First-principles data

| compound | space group | experiment | functional | Reuss lower bound on the bulk modulus at T = 300 K from GGA-PBEsol [GPa] |
|---|---|---|---|---|
| BaSrF4 | P4/mmm | - | PBEsol, Reuss's bound at 300 K | 60.8 |
| PdHg | P6₃/mmc, hexagonal | - | PBEsol, Reuss's bound at 300 K | 107.2 |
| Ca3(BO3)2 | R-3c | - | PBEsol, Reuss's bound at 300 K | 75.9 |
| perovskite calcium manganese oxide | Pnma, orthorhombic | bulk modulus = 171 GPa (orthorhombic perovskite, powder, angle-dispersive XRD under pressure) | PBEsol, Reuss's bound at 300 K | 186.7 |